formula; space group; method; remark; calculated VBM–CBM gap [eV]; lab value
tetragonal SrThCu2Ge2N2; No. 99; DFT-PBEsol; -; 0.0; -
orthorhombic Na2HgGeO4; No. 31; DFT-r2SCAN; -; 1.8; -
monoclinic Ag15Hg2Al15O32; No. 8; DFT-HSE06; -; 2.4; -
Li4Zn2GaSbS8; C2; DFT-HSE06; -; 2.4; -
orthorhombic thorium molybdate; No. 19; DFT-HSE06; -; 5.1; -
Ba16AcSn15O47F; P1; B3LYP; -; 2.8; -
triclinic Ag6In6SbTe5S5At; No. 1; HSEsol; -; 0.7; -
cubic MgIr2O4; No. 227; DFT-HSE06; -; 2.9; -
orthorhombic Nb2Mn2FeAl; No. 63; DFT-r2SCAN; -; 0.0; -
triclinic Ga7Ti8IrO28; No. 1; DFT-HSE06; -; 3.2; -
monoclinic Y5Ag2; No. 15; DFT-r2SCAN; -; 0.0; -
orthorhombic AlB4; No. 62; DFT-r2SCAN; -; 0.0; -
double perovskite NiMnIn2O6; -; r²SCAN+U; -; 1.8; -
CaTe; P63/mmc; HSE06+D3; -; 2.6; CaTe (Fm-3m): optical gap 4.1 eV
rhombohedral Zn4Se3S; No. 160; DFT-HSE06; -; 2.5; -
rhombohedral ErCuO2; No. 166; DFT-HSE06; 4f levels left out; 4.0; -